{"formula": "Ni4HfAs2", "sg": "P42/mnm", "xc": "r²SCAN", "formation energy [eV/atom]": -0.51}
{"formula": "InAg3Cs4Te4Cl2", "sg": "C222", "xc": "PET-MAD, harmonic (on a structure that the potential relaxed and DFT didn't)", "lowest optical phonon at Γ (negative if imaginary) by a learned potential [cm⁻¹]": 18, "highest phonon at Γ without the LO shift by a learned potential [cm⁻¹]": 168, "lowest phonon among the waves that double the cell (negative if imaginary) by a learned potential [cm⁻¹]": 6, "most imaginary phonon (negative, or 0 if there is none) by a learned potential [cm⁻¹]": 0, "top of the phonon spectrum by a learned potential [cm⁻¹]": 171, "mean phonon frequency by a learned potential [cm⁻¹]": 70}
{"formula": "PtBe2Rb2Se4", "sg": "C2/m", "xc": "HSE", "calculated least direct gap [eV]": 2.75}
{"formula": "Ac2Cu2O5", "sg": "Pbam", "xc": "r²SCAN", "calculated least direct gap [eV]": 0.60}
{"formula": "VLiN2", "sg": "Pna21", "case": "start: r²SCAN", "xc": "GW (G0W0 from r²SCAN)", "calculated band gap [eV]": 2.25}
{"formula": "Ra2TeF2", "sg": "I4/mmm", "xc": "r²SCANh", "net magnetic moment [μB/atom]": 0.00}
{"formula": "GaTa(BO3)2", "sg": "R-3", "xc": "r²SCAN", "volume [Å³/atom]": 12.3}
{"formula": "Ag3F8", "sg": "P21/c", "xc": "r²SCAN", "remark": "the magnetic order is undecided", "largest atomic moment [μB]": 0.54, "lead of parallel spins over the best other order [meV per magnetic atom]": -1}
{"formula": "CoSeI", "sg": "Pmmn", "xc": "PBEsol+DMFT at 600 K, paramagnetic", "mass enhancement by DMFT": 1.4, "electronic heat capacity coefficient γ by DMFT, per formula unit [mJ/(mol K²)]": 3.5, "largest instantaneous local moment along one axis by DMFT [μB]": 1.36, "paramagnet's largest lasting local moment along one axis by DMFT [μB]": 0.2, "paramagnet's gap by DMFT [eV]": 0.0}
{"formula": "Er4Ba3O9", "sg": "R3", "xc": "GGA-PBEsol", "density [g/cm³]": 7.84}
{"formula": "CuLi3S2", "sg": "Ibam", "xc": "r²SCAN", "density [g/cm³]": 2.79, "energy above competing phases [meV/atom]": 26, "cohesive energy [eV/atom]": 3.58}
{"formula": "ordered In0.5Ga0.5TeI", "sg": "P3m1", "xc": "r²SCAN+rVV10", "net magnetic moment [μB/atom]": 0.00}
{"formula": "Ag2Se", "sg": "F-43m", "xc": "GGA-PBE", "calculated least direct gap [eV]": 1.87, "measured": "Ag2Se (P212121): band gap 0.2 eV (polycrystal)"}
{"formula": "cubic copper(I) telluride", "xc": "r²SCAN", "net magnetic moment [μB/atom]": 0.00}
{"formula": "BaCaPb", "sg": "Pnma", "xc": "GGA-PBE", "density [g/cm³]": 5.38, "energy above competing phases [meV/atom]": -45, "cohesive energy [eV/atom]": 2.85}
{"formula": "WMnLiCl6", "sg": "C2", "xc": "r²SCAN+U", "formation energy [eV/atom]": -1.46}